Simulation summary

crystal & symmetry & theory & remark & heat of formation [eV per atom] & experimental value \\
\hline
SnSb$_{2}$Te$_{4}$ & I$\bar{4}$m2, no. 119 & DFT (LDA) & doubtful: it includes the strain energy of another functional's geometry & 0.0 & SnSb2Te4 (R-3m): formation enthalpy = -143.6 kJ/mol (powder, 298 K, EMF of concentration cells) \\
GeSiO$_{4}$ & P6$_{3}$, no. 173 & SevenNet-0 (machine-learned potential) & - & -2.2 & - \\
In$_{4}$PbSiP$_{4}$ & Amm2, no. 38 & PET-OMAD-S (machine-learned potential) & - & 0.1 & - \\
Li$_{2}$ZrTeO$_{6}$ & R3, no. 146 & revTPSS & - & -2.2 & - \\
W$_{6}$RhPt & P4/mmm, no. 123 & BLYP & - & 0.1 & - \\
Mg5In & R32 & DFT-PBEsol & - & -0.1 & - \\
CPb$_{3}$ & P$\bar{4}$m2, no. 115 & DFT (LDA) & doubtful: it includes the strain energy of another functional's geometry & 0.9 & - \\
Tb2Mn6P5 & I4/mmm & DFT-PBE & - & -0.8 & - \\
NaLiTa$_{2}$O$_{6}$ & R32, no. 155 & DFT-PBEsol & - & -2.7 & - \\
NiAg$_{2}$In & P3m1, no. 156 & RPBE & - & 0.2 & - \\
Sn$_{2}$ZrTiO$_{6}$ & Amm2, no. 38 & DFT (LDA) & doubtful: it includes the strain energy of another functional's geometry & -2.6 & - \\
PtCoAl2 & P4/mmm & vdW-DF-C09 & doubtful: it includes the strain energy of another functional's geometry & -0.7 & - \\
Fe$_{2}$AuGa & P4/mmm, no. 123 & vdW-DF-cx & doubtful: it includes the strain energy of another functional's geometry & 0.1 & - \\
PbSnPSb & R3m & DFT-PBE & - & 0.2 & - \\
LuHgSn & F-43m & rSCAN & - & -0.2 & - \\
Zr$_{2}$HF & P$\bar{4}$m2, no. 115 & DFT (r2SCAN) & doubtful: it includes the strain energy of another functional's geometry & -1.3 & - \\